GFN1-xTB (tight binding) predicts that Cu7Al in R-3m (-1.6% biaxial strain in the (11-20) plane) has an energy relative to the unstrained structure of 1.028 meV/atom and a ⟨σ_∥⟩ (tension positive) of -0.877 GPa. SevenNet-l3i5 (machine-learned potential) gives NiCdZn2O4 in Cm a lowest Γ-point phonon frequency excluding acoustic modes (imaginary reported as negative) of 58.05 1/cm. DFT-PBEsol gives cubic LiLu2Pt in Fm-3m a volume per atom of 19.6 Å^3/atom. PBE0@PBE predicts that a free-standing 2D crystal of Sb4SSe3Te2 has a theoretical energy band gap of 1.39 eV. rev-vdW-DF2 predicts that trigonal GaAlB2N4 in P3m1 has a cell parameter a of 2.830 Å, a lattice parameter c of 9.731 Å, a mass density of 4.289 g cm⁻³ and an average nearest-neighbor distance of 1.702 Å. DFT-PBEsol predicts that monoclinic Hf2ZrTiO8 in Cm (under biaxial strain of -1% in the (010) plane) has a volume per atom of 13.1 Å^3/atom. DFT (LDA) predicts that violarite (FeNi2S4) ((111) biaxial strain, ε_∥ = +1.5%, ε_⊥ = 0) has a DOS near E_F (about ±0.4 eV) of 0.578 states/eV per atom. DFT (LDA) gives MoReP2Cl2 in Cm a theoretical energy band gap of 0.00 eV. DFT-PBE gives orthorhombic HfSnO4 in Cmmm (+1% [100] uniaxial strain) a distance from Sn to its farthest first-shell neighbor of 2.120 Å and an average transverse strain of -0.140 %. PET-MAD-S 1.6 (machine-learned potential) predicts that rhombohedral ordered Sc0.5Al0.5N in R-3m has a ΔH_f of -1.79 eV atom⁻¹. DFT (r2SCAN) predicts that Ba2Bi2O5 in P21/c (+1.2% biaxial strain in the (001) plane) has a distance from Bi to its farthest first-shell neighbor of 2.434 Å and a strain perpendicular to the (001) plane of -1.097 %. DFT-PBE gives a free-standing 2D crystal of TiSSe a DOS near E_F (about ±0.2 eV) of 0.234 states/eV per atom. SCAN gives trigonal WTaS4 in P-3m1 a DOS near E_F (about ±0.4 eV) of 0.306 states/eV per atom. DFT-PBE predicts that tetragonal ordered Hf0.25Zr0.75Se2 in P-4m2 has a theoretical minimum direct energy gap of 0.376 eV. r2SCAN+D3(BJ)-ATM gives tetragonal TiO2 in I-42d (lattice parameters set to SnO2 values) (remark: without LO-TO splitting) a highest Γ-point phonon frequency of 986 1/cm. When unstrained TiO2 (rutile, P42/mnm) is measured, the highest zone-centre phonon is 826 cm⁻¹ (Raman). HSE06@PBE gives monoclinic SrAl6HfO12 in C2 (under biaxial strain of -0.75% in the (001) plane) a theoretical minimum direct energy gap of 5.284 eV.